At the GGA-PBEsol level, Ca$_{3}$In$_{2}$O$_{6}$ [I4/mmm] (at 6 GPa) shows a V/N of 13.7 Å^3/atom.
According to HISS+SOC, A15 Nb$_{3}$Ge (-1.5% uniaxial strain along [001]) has a N(E) within ~0.2 eV of E$_{F}$ of 0.807 states/eV per atom.
At the r²SCAN level, YNaK2I6 [#146] shows a hole effective mass (harmonic mean over directions) of 0.905 m_e.
At the HSE level, ordered HgSe$_{0.75}$Te$_{0.25}$ [Cm] shows a calculated E$_{gap}$ of 0.00 eV.
According to LDA, BaCO3 [Imm2] has a heat of formation of -2.55 eV/atom. Measurements on BaCO3 (Pnma) find a formation enthalpy of -1213 kJ/mol, or -2.514 eV per atom (at 298 K).
At the GGA-PBEsol level, Ga$_{7}$AlN$_{5}$As$_{3}$ [P3m1] (-3% biaxial strain in the (0001) plane) shows a perpendicular strain ε$_{⊥}$ along the (0001) normal of 1.696 %.
At the WC level, Nb$_{4}$CuSn [I422] shows a calculated E$_{gap}$ of 0.00 eV.
According to GGA-PBEsol, In$_{6}$PSb$_{5}$ [C222] (+4.5% shear strain between [100] and [010]) has an energy relative to the unstrained structure of 5.804 meV per atom and a shear stress τ of 1.281 GPa.
At the OFR2 level, ZrAgZn [P$\bar{6}$m2] shows a N(E) within ~0.4 eV of E$_{F}$ of 0.550 states/eV per atom.
According to GGA-PBEsol, Ba$_{2}$CuO$_{3}$ [Immm] (-1.5% biaxial strain in the (001) plane) has a N(E) within ~0.2 eV of E$_{F}$ of 0.116 states/eV per atom, an energy relative to the unstrained structure of 3.841 meV per atom and a ⟨σ$_{∥}$⟩ (tension positive) of -2.554 GPa.
According to HSE, IrSn$_{2}$ [Fm$\bar{3}$m] has a heat of formation of -0.37 eV/atom.
At the LDA level, Li$_{5}$AuCu$_{4}$ [Cmmm] shows a V/N of 12.3 Å^3/atom.